Calculations on LuSc3GaN5 (R3m) with PBEsol yield an E$_{form}$ of -1.63 eV per atom.

Calculations on Zn$_{3}$PbTeSe$_{3}$ (No. 6) with LDA yield an E$_{form}$ of -0.44 eV per atom.

Calculations on Hf4PtCo (P4/mmm) with MACE-MPA-0 (machine-learned potential) yield an atomic volume of 18.7 A^3/atom.

Calculations on Al$_{3}$BN$_{2}$P$_{2}$ (No. 156) with r2SCAN (remark: without LO-TO splitting) yield a highest Γ-point phonon frequency of 869 cm-1.

Calculations on NiCoFe$_{4}$B$_{4}$ (No. 12) with HSE06 yield a calculated E$_{gap}$ of 0.00 eV.

With MACE-MPA-0 (machine-learned potential), we obtain for VTiSiC3 (P3m1) a C$_{44}$ of 28.29 GPa and a VRH Poisson's ratio of 0.347.

With RPA@PBEsol, we obtain for AlMnCo$_{2}$ (No. 123) (remark: doubtful: it includes the strain energy of another functional's geometry) an E$_{form}$ of -0.28 eV per atom. When AlMnCo2 (alloy, Pm-3m) is measured, the formation enthalpy is -110.4 kJ/mol (298 K, high-temperature direct synthesis calorimetry).

With r2SCAN, we obtain for NaBO2 (Cc) a calculated lowest direct band-gap energy E$_{dir}$ of 4.792 eV.